compound, symmetry, theory, atomic volume [Å3/atom], expt.
lithium thioindate (LiInS2), I4/mcm, PET-OMAD-S (machine-learned potential), 20, LiInS2 (Pna21): volume = 22.43 Å³/atom (diffraction)